crystal  space group  method  incompressibility [GPa]  experiment
hexagonal Sn3 Th5  P63/mcm  PET-OMat-S (machine-learned potential)  69  -
Hf2TiRuN4  Pmmm  PET-OMat-S (machine-learned potential)  251  -
LuYZrTa  Pmm2  SevenNet-l3i5 (machine-learned potential)  82  -
rhombohedral Al1 N2 Sc1  R-3m  PBEsol  233  -
CsCl-type SnTe  -  PET-OMAD-S (machine-learned potential)  48  SnTe (Fm-3m): bulk modulus 37.8 GPa (isotropic average of measured elastic constants)
orthorhombic Hf1 O8 Sn2 Zr1  Pmmm  PBE  186  -
tetragonal As1 Li1 Se2  P4/mmm  PET-MAD-S 1.6 (machine-learned potential)  62  -
tetragonal Fe6 Mn1 Pt1  P4/mmm  PET-OMat-S (machine-learned potential)  156  -
trigonal Al4 S1 Se2 Te1  P3m1  PBE+D3(BJ)  30  -
rhombohedral Hg2 Se1 Te1  R3m  MACE-MPA-0 (machine-learned potential)  38  -
tetragonal Al1 Ba2 O6 Ta1  P4/mmm  MACE-MPA-0 (machine-learned potential)  148  -
hexagonal C2 Hf1 Si1  P63mc  SevenNet-0 (machine-learned potential)  191  -